DFT results

We ran r²SCAN on Hg4S2SeTe (space group P3m1) (ordered, space group P3m1, 10% unlike pairs) and found that its volume is 29 Å³/atom.
When tetragonal PbTiO3 (space group P4mm) is calculated with PBE+U, the volume is 14 Å³/atom. Experiment gives it a volume of 12.63 Å³/atom (diffraction).
We ran RPBE on CsCl-type LiAg (space group Pm-3m) and found that its volume is 17 Å³/atom. When it is measured, the volume is 15.90 Å³/atom (diffraction).
We ran MACE-MPA-0+D3(BJ) (machine-learned potential) on Pb2SnTiO6 (space group P4/mmm) and found that its volume is 13 Å³/atom.